At the DFT (r2SCAN) level, orthorhombic Ru₂Rh intermetallic (space group #63) (-1% equibiaxial strain in (100)) shows an electronic DOS in a window of about ±0.2 eV centered on the Fermi energy of 0.800 states/eV per atom, a strain energy of 5.928 meV atom⁻¹ and a mean in-plane stress σ_∥ (positive = tensile) of -6.880 GPa. According to DFT (PBE), trigonal TiCr₂Ta₃C₆ (titanium chromium tantalum carbide) (space group #143) has an E_f of 0.04 eV/atom. According to PBE+D3(BJ), orthorhombic AlB₅P₆ (space group #38) has a ρ of 2.243 g cm⁻³, an average nearest-neighbour interatomic distance of 1.883 angstrom, a cell parameter a of 6.880 angstrom, a unit-cell edge length b of 3.285 angstrom, a lattice parameter c of 17.48 angstrom and an average distance from the P site to its first coordination shell of 1.880 angstrom. At the PET-OMat-S+D3(BJ) (machine-learned potential) level, hexagonal InGaS₂ (indium gallium sulfide) (space group #187) (+1.5% equibiaxial strain in (0001)) shows a V/N of 24.3 Å3/atom. At the DFT (r2SCAN) level, L12 Ni₃Ga shows a lowest zone-center optical phonon frequency (negative if imaginary) of 179.8 cm⁻¹. At the DFT (PBE) level, hexagonal TaNbVN₃ (tantalum niobium vanadium nitride) (space group #187) (P-6m2 ordering, 0% unlike pairs) shows an E_f of -1.12 eV/atom. According to PET-OMat-S (machine-learned potential), trigonal AgCuAl intermetallic (space group #156) (6 GPa) (remark: without LO-TO splitting) has a top zone-centre optical mode of 293 cm⁻¹. At the DFT (PBEsol) level, trigonal In₂AsSb (space group #156) shows a V/N of 31.4 Å3/atom. According to DFT (LDA), monoclinic W₃Ge₂Si₄ (space group #8) (4 GPa) has an electronic DOS in a window of about ±0.2 eV centered on the Fermi energy of 0.123 states/eV per atom. According to MEAM (force field), PtFe (space group R-3m) (-3% biaxial strain in the (0001) plane) (remark: not the ground state) has a V/N of 13.2 Å3/atom. In the lab, unstrained PtFe (P4/mmm) shows a volume of 13.80 Å³/atom (diffraction). According to GFN1-xTB (tight binding), trigonal B₂NAs (space group #156) has an elastic stiffness constant C33 of 602.2 GPa and an elastic stiffness constant C44 of 116.2 GPa. According to DFT (r2SCAN), tetragonal Al₂AsSb (space group #115) (+1% equibiaxial strain in (001)) has a strain energy of 1.626 meV atom⁻¹ and a mean in-plane stress σ_∥ (positive = tensile) of 0.995 GPa. At the DFT (PBE) level, tetragonal MnPt₂Ni₉ intermetallic (space group #123) shows a net magnetic moment μ of 0.83 μB per atom. According to DFT (PBE), rhombohedral Sc₂AlBiO₆ (scandium aluminum bismuth oxide) (space group #146) (+2% equibiaxial strain in (0001), other strain components zero) has a theoretical smallest direct gap of 2.712 eV. At the DFT (r2SCAN) level, cubic CaF₂ (remark: without LO-TO splitting) shows a top zone-centre optical mode of 330 cm⁻¹. Measurements on it find a highest zone-centre phonon of 323 cm⁻¹ (fluorite, single crystal, 300 K, Raman spectroscopy). At the PW91 level, cubic RbZnF₃ (+0.5% equibiaxial strain in (111)) shows a theoretical band gap of 3.70 eV. According to DFT (LDA), trigonal Sn₄C₃Ge (space group #156) (uniaxial strain ∥ [1-100]: +2%, transverse dimensions constant) has an electronic DOS in a window of about ±0.2 eV centered on the Fermi energy of 0.217 states/eV per atom. According to DFT (PBE), rhombohedral NaLuS₂ (sodium lutetium sulfide) (space group #166) has a lowest zone-center optical phonon frequency (negative if imaginary) of 113.0 cm⁻¹. According to DFT (LDA), orthorhombic GaAlNAs (space group #25) (under +1.8% shear between [001] and [100]) has an electronic DOS in a window of about ±0.2 eV centered on the Fermi energy of 0.147 states/eV per atom, a strain energy of 1.219 meV atom⁻¹ and a shearing stress of 1.384 GPa. According to SevenNet-0 (machine-learned potential), hexagonal Ga₃V₃As₈ (gallium vanadium arsenide) (space group #174) (remark: without LO-TO splitting) has a top zone-centre optical mode of 336 cm⁻¹. According to DFT (PBEsol), InGa3As4 (space group P-43m) (+2.4% biaxial strain in the (001) plane) has a ρ of 5.271 g cm⁻³, an average nearest-neighbour interatomic distance of 2.502 angstrom, a shortest As–X distance (X in the first shell) of 2.485 angstrom, a distance from As to its farthest first-shell neighbor of 2.612 angstrom and a strain perpendicular to the (001) plane of -2.311 %. According to PET-OMAD-S (machine-learned potential), monoclinic ZrTiTa₂Ir₄Si₄ (space group #6) (-2% equibiaxial strain in (001)) has a V/N of 14.4 Å3/atom. At the MACE-MPA-0+D3(BJ) (machine-learned potential) level, orthorhombic CsRbPt₃S₄ (cesium rubidium platinum sulfide) (space group #63) shows an E_f of -0.78 eV/atom. At the DFT (LDA) level, a two-dimensional (2D) nanosheet of PbI₂ (lead iodide) shows a lowest zone-center optical phonon frequency (negative if imaginary) of 69.01 cm⁻¹. At the DFT (PBEsol) level, K2Te3 (space group Pnma) (+3.6% shear strain between [010] and [001]) shows an average nearest-neighbour interatomic distance of 3.094 angstrom, a shortest K–X distance (X in the first shell) of 3.453 angstrom and a distance from K to its farthest first-shell neighbor of 3.979 angstrom. According to HSE06@PBE, rhombohedral RbSn₂Sb₃O₁₂ (space group #148) has a theoretical band gap of 3.46 eV. According to PET-OMat-S (machine-learned potential), hexagonal Co₆ZrSnGe₅ (cobalt zirconium tin germanide) (space group #187) has a V/N of 13.8 Å3/atom. According to rVV10, orthorhombic AlBN₂ (space group #51) has an E_f of -0.89 eV/atom. At the HSE06@PBE level, trigonal Zn₄S₃Se (space group #156) (3 GPa) shows a theoretical smallest direct gap of 2.902 eV. At the DFT (LDA) level, tetragonal Fe₃Ni₄Pt intermetallic (space group #139) shows an electronic DOS in a window of about ±0.2 eV centered on the Fermi energy of 0.909 states/eV per atom, a DOS spin polarization near E_F of -43.81 % and a largest local spin magnetic moment μ_spin of 2.692 Bohr magnetons. According to PET-OMat-S (machine-learned potential), trigonal In₂AlP₃ (indium aluminum phosphide) (space group #156) (+2% equibiaxial strain in (11-20), other strain components zero) has a strain energy of 9.243 meV atom⁻¹ and a mean in-plane stress σ_∥ (positive = tensile) of 2.904 GPa. According to PET-OMat-S (machine-learned potential), orthorhombic W₃MoO₁₂ (tungsten molybdenum oxide) (space group #25) (+3% strain applied along the [001] axis) has a V/N of 14.6 Å3/atom.